Task: estimate the WC result for TaMoCN in P3̄m1.
Answer: electronic DOS in a window of about ±0.2 eV centered on the Fermi energy 0.234 states/eV per atom

Q: What does r2SCAN+SOC give for the lithium copper titanium selenide LiCu₃TiSe₄ in P4̄3m?
A: The electron effective mass m* is 1.47 m_0.

Task: estimate the MN12-SX result for magnesium aluminate in Imma.
Answer: calculated minimum direct energy gap 7.012 eV

Task: estimate the LAK result for L12 Pt₃Ga.
Answer: ΔEf -0.43 eV atom⁻¹
Experimentally, it has a formation enthalpy of -165 kJ/mol (powder, direct synthesis calorimetry at 1373 K).